Calculations on Pd3In in Pm-3m, #221 with rev-vdW-DF2 yield a cell volume per atom of 16.3 Å3/atom.

Calculations on Hg2PdCu3 in P-3m1 with GGA-PBEsol yield a cell volume per atom of 14.7 Å3/atom.

With PET-OMAD-S (machine-learned potential), we obtain for CsH2I in Pmmn, #59 (+0.8% biaxial strain in the (001) plane) a cell volume per atom of 29.7 Å3/atom.

With vdW-DF2, we obtain for Sc6ZnGeN8 in P-42m, #111 a cell volume per atom of 14.6 Å3/atom.

With GGA-PBEsol, we obtain for MgHgSe2 in C2/m a cell volume per atom of 24.1 Å3/atom.

Calculations on Mg2NiAl3 in P63/mmc with EAM (force field) yield a cell volume per atom of 17.4 Å3/atom.

With AM05, we obtain for Cd3HgSb4As4 in R3m (+4.5% biaxial strain in the (0001) plane) a cell volume per atom of 25.9 Å3/atom.

Calculations on BaSiF6 (barium fluosilicate) in R-3m, #166 (+3% uniaxial strain along [0001]) with HSE yield a cell volume per atom of 13.5 Å3/atom. Experiment gives unstrained BaSiF6 (R-3m) a volume of 13.08 Å³/atom (diffraction).

With SOGGA, we obtain for BaLaTe2 in R-3m, #166 a cell volume per atom of 35.9 Å3/atom.

Calculations on VPt5 in Cmmm, #65 with HSEsol yield a cell volume per atom of 14.6 Å3/atom.

Calculations on elpasolite caesium silver bismuth bromide (at 2 GPa) with LDA yield a cell volume per atom of 31.9 Å3/atom.

With PET-MAD-S 1.6 (machine-learned potential), we obtain for NaLuO2 in P63/mmc, #194 (at 4 GPa) a cell volume per atom of 12.6 Å3/atom.